First-principles data

TaNO in C2/m, +0.75% shear strain between [100] and [010] by DFT (r2SCAN) (remark: doubtful) → hole mass (harmonic mean over directions) 1.141 m_e
Li2AlBSe4 in I-4 by DFT (PBEsol) → hole mass (harmonic mean over directions) 0.437 m_e, shear modulus (Hill average) 20.68 GPa, Young's modulus (Hill average) 54.13 GPa, elastic constant C11 74.05 GPa, elastic constant C12 25.98 GPa
chalcopyrite CuGaTe2 in I-42d, uniaxial [100] strain of +3% by TASK → hole mass (harmonic mean over directions) 0.219 m_e; vs measured: CuGaTe2 (I-42d): hole mass = 0.65 m_e (powder, doped, 300 K, density-of-states mass from measured Seebeck and Hall data)
AgAlGeO4 in I-4 by HLE17 (remark: doubtful) → hole mass (harmonic mean over directions) 4.368 m_e
PbZnSSe in P6_3mc by DFT (r2SCAN) (remark: doubtful) → hole mass (harmonic mean over directions) 0.626 m_e
CO2 in R-3c by r2SCAN+rVV10 (remark: doubtful) → hole mass (harmonic mean over directions) 5.114 m_e
Ba2BO3Br in P321 by LAK (remark: doubtful) → hole mass (harmonic mean over directions) 5.843 m_e
CdTe in R-3m by DFT (LDA) → hole mass (harmonic mean over directions) 0.407 m_e, shear modulus (Hill average) 14.01 GPa, Young's modulus (Hill average) 36.61 GPa, elastic constant C11 62.97 GPa, elastic constant C12 30.56 GPa; vs measured: CdTe (F-43m): hole mass = 0.72 mₑ (of the heavy hole), shear modulus = 14.2 GPa, Young's modulus = 37.3 GPa
C8H14O4 in P1, (010) plane strained biaxially by -1% by r2SCAN+D3(BJ) (remark: doubtful) → hole mass (harmonic mean over directions) 4.076 m_e
Cd3MgS2Te2 in Pmm2, +1.6% biaxial strain in the (100) plane, other dimensions held by DFT (r2SCAN) (remark: doubtful) → hole mass (harmonic mean over directions) 0.344 m_e
C4H10F4GeS2 in P2_1/c, under 4.5 GPa pressure by MS0 (remark: doubtful) → hole mass (harmonic mean over directions) 6.829 m_e
C6Cl2N2S4 in P21/c, at 4 GPa by GAM (remark: doubtful) → hole mass (harmonic mean over directions) 1.669 m_e
ordered Ge0.5Sn0.5O2 in C2 by DFT (PBEsol) (remark: doubtful) → hole mass (harmonic mean over directions) 4.735 m_e
SnGeS2Se2 in Cm, (100) plane strained biaxially by +2% by r2SCAN+D3(BJ) → hole mass (harmonic mean over directions) 0.780 m_e, energy relative to the unstrained cell 8.632 meV/atom, mean in-plane stress, positive in tension 2.972 GPa
ordered In0.4Ga0.6P in Cm, uniaxial [010] strain of +2.4% by DFT (r2SCAN) → hole mass (harmonic mean over directions) 0.219 m_e, energy relative to the unstrained cell 4.568 meV/atom, uniaxial stress, positive in tension 2.746 GPa
ZrMo2O8 in P-3m1, +2% strain along the [11-20] axis, no transverse cell relaxation by r2SCAN+rVV10 (remark: doubtful) → hole mass (harmonic mean over directions) 3.207 m_e
KTlZn2P2 in P-3m1 by DFT (r2SCAN) → hole mass (harmonic mean over directions) 0.225 m_e, shear modulus (Hill average) 29.39 GPa, Young's modulus (Hill average) 72.42 GPa, elastic constant C11 125.2 GPa, elastic constant C12 39.77 GPa
GdSbO4 in I41/a by HSE12 (remark: doubtful) → hole mass (harmonic mean over directions) 1.275 m_e
LuScTl2Se4 in P2/m by WC → hole mass (harmonic mean over directions) 0.223 m_e
SrPb4Se4S in Immm, (100) plane strained biaxially by -1% by DFT (r2SCAN) (remark: doubtful) → hole mass (harmonic mean over directions) 0.192 m_e
Rb4BeAsP in R3m, in the unit cell of Cs4BeAsP by rSCAN → hole mass (harmonic mean over directions) 2.307 m_e
NaBaAs in P-62m by DFT (PBEsol) → hole mass (harmonic mean over directions) 0.243 m_e, shear modulus (Hill average) 22.39 GPa, Young's modulus (Hill average) 54.86 GPa, elastic constant C11 56.59 GPa, elastic constant C12 18.27 GPa
BrF5 in Cmc2_1 by DFT (LDA) (remark: doubtful) → hole mass (harmonic mean over directions) 2.375 m_e
BAl3P4 in Amm2 by GLLB-SC → hole mass (harmonic mean over directions) 0.366 m_e